First-principles data

| Formula | Space group | Case | Functional | Calculated band gap [eV] | experimental value |
|---|---|---|---|---|---|
| CsCu2I3 | Cmcm | geometry: r2SCAN-rVV10 | r2SCANh | 3.15 | - |
| CoBr2 | P-3m1 | - | r2SCAN+U+rVV10 | 2.66 | CoBr2 (P-3m1): band gap = 3.0 eV (film, 1 layer, scanning tunnelling spectroscopy) |
| Ba3V2O8 | R-3m | - | AM05 | 3.78 | band gap = 3.8 eV (powder, diffuse reflectance) |
| Ba2GdInSe5 | Cmc2_1 | - | HSEsol | 1.99 | band gap = 2.24 eV (diffuse reflectance) |
| willemite (Zn2SiO4) | - | - | B3LYP | 4.97 | band gap = 5.4 eV (willemite) |
| cubic BAs | F-43m | - | revPBE+D3 | 1.18 | band gap = 1.8 eV (approximate value) |
| BaCuSeF | P4/nmm | - | r2SCAN0 | 3.52 | band gap = 3.0 eV (298 K, bulk sample, undoped) |
| double perovskite Cs2TlAgBr6 | - | - | DFT-HSE06 | 0.14 | band gap = 0.95 eV |
| TlSe-type TlInTe2 | - | geometry: r2SCAN-rVV10 | HLE17 | 0.87 | band gap = 0.86 eV (indirect) |
| B2S3-I | - | - | HSEsol | 3.02 | B2S3 (phase not stated): band gap = 3.7 eV |
| antifluorite Na2Se | - | geometry: r2SCAN-rVV10 | evGW0 | 4.49 | - |
| K4Ge(P2S6)2 | C2/c | geometry: r2SCAN-rVV10 | G₀W₀@r2SCAN, plus r2SCAN's shift by spin-orbit coupling | 3.95 | K4Ge(P2S6)2 (monoclinic): band gap = 3.0 eV (single crystal) |
| K2CuIn3Se6 | C2/c | - | r2SCANh | 1.79 | - |
| Cs2Hg3I8 | Cm | geometry: r2SCAN-rVV10 | G₀W₀@r2SCAN | 3.30 | - |
| lillianite (Pb3Bi2S6) | - | - | revTPSS | 0.74 | - |
| CsYTe3O8 | R-3 | - | B3LYP | 5.08 | - |
| NaBrO3 | P213 | - | rev-vdW-DF2 | 4.40 | optical gap = 4.85 eV (single crystal, fundamental absorption, indirect transitions, optical absorption) |
| PbB4O7 | Pmn2_1 | - | r2SCAN0 | 6.72 | - |
| chalcopyrite ZnSnSb2 | - | - | r2SCANh | 0.63 | band gap = 0.4 eV (chalcopyrite, 298 K) |
| Cs2CdGe3Se8 | P2_12_12_1 | geometry: r2SCAN-rVV10 | G₀W₀@HSE06 | 3.10 | band gap = 2.49 eV (orthorhombic) |
| orthorhombic Ta3N5 | - | based on the r2SCAN crystal structure | DD-r2SCANH with spin-orbit coupling | 2.27 | - |
| CuMnO2 | C2/m | - | PBE0 | 2.89 | - |
| LiBa4Ta3O12 | P63mc | - | PBE0 | 5.49 | - |
| defect chalcopyrite ZnGa2S4 | - | - | PBE0 | 4.18 | - |
| β-K3AlF6 | I4/m | - | RPBE | 6.25 | - |
| Tl2Hg3Se4 | C2/c | geometry: r2SCAN-rVV10 | QSGW with the vertex | 1.96 | optical gap = 1.57 eV (at an unstated temperature) |
| CuFeSe2 | P-42m | on the r2SCAN structure | mBJ | 0.68 | - |
| orthorhombic Ca2Ge | - | based on the r2SCAN crystal structure | r2SCAN with spin-orbit coupling | 0.60 | - |
| YCd4O(BO3)3 | Cm | - | DFT (LDA) | 2.16 | - |
| half-Heusler HfPdSn | - | - | HSEsol | 0.60 | - |
| chalcopyrite CuAlSe2 | I-42d | on the r2SCAN structure | B3LYP | 2.60 | band gap = 2.67 eV (chalcopyrite, 298 K) |
| Mn4Nb2O9 | P-3c1 | - | r2SCANh | 3.10 | - |